vdW-DF3-opt2 predicts that Cd2PbSeTe2 (P3m1) (under 2 GPa) has a volume of 34.6 Å³ per atom. SevenNet-0+D3(BJ) (machine-learned potential) predicts that Zn3CdO4 (Cm) has a volume of 13.2 Å³ per atom. r²SCAN+D3(BJ) gives V2Pt3S4Se6 (P3m1) (+1.5% biaxial strain in the (0001) plane) a volume of 20.1 Å³ per atom. WC gives Al8Co (I4/mmm) a volume of 15.0 Å³ per atom. r²SCAN+D3(BJ) predicts that C16H4Cl4N4 (P-1) (under 1.5 GPa) has a volume of 11.3 Å³ per atom. In the lab, C16H4Cl4N4 (P-1) at ambient pressure shows a volume of 12.89 Å³/atom (296 K, diffraction). PET-OMat-S (machine-learned potential) gives Fe3Ce2LaGe9 (Fmm2) ((001) biaxial strain, ε = +1%) a volume of 18.8 Å³ per atom. HSE06 gives SnU (R-3m) (remark: doubtful: it relaxed to a cell whose proportions differ from the given one's by over 8%) a volume of 25.8 Å³ per atom. PET-OMat-S (machine-learned potential) predicts that GaNa3 (P4/mmm) (remark: doubtful: it relaxed to a cell whose proportions differ from the given one's by over 8%) has a volume of 28.9 Å³ per atom. MACE-MPA-0 (machine-learned potential) gives Cu3Ni2Co2 (Imm2) (under uniaxial strain of -0.5% in the [001] direction) a volume of 11.3 Å³ per atom. PET-MAD-S 1.6 (machine-learned potential) predicts that NiGe (P2_13) (under uniaxial strain of -1% in the [111] direction) has a volume of 12.8 Å³ per atom. In experiments on unstrained NiGe (Pnma), the volume is 13.40 Å³/atom (diffraction). rev-vdW-DF2 predicts that MoSeTe (P-3m1) has a volume of 22.8 Å³ per atom. rev-vdW-DF2 predicts that BaP2O4H4 (Ccce) (under uniaxial strain of -0.5% in the [001] direction) has a volume of 13.2 Å³ per atom. When unstrained BaP2O4H4 (Ccce) is measured, the volume is 13.64 Å³/atom (296 K, diffraction). HSE06+D3 gives C6Al2Cl10N2S4 (P-1) (under 3 GPa) a volume of 19.2 Å³ per atom. Measurements on C6Al2Cl10N2S4 (P-1) at ambient pressure find a volume of 22.63 Å³/atom (293 K, diffraction). MACE-MPA-0 (machine-learned potential) gives CoFe3Nb2 (P6_3/mmc) (under 4 GPa) a volume of 12.9 Å³ per atom. r²SCAN gives MgGeAl2In2Te8 (Cm) a volume of 31.1 Å³ per atom. PBEsol predicts that Zn3Hg2S2Te3 (R3m) (under uniaxial strain of +1.5% in the [1-100] direction) has a volume of 27.0 Å³ per atom.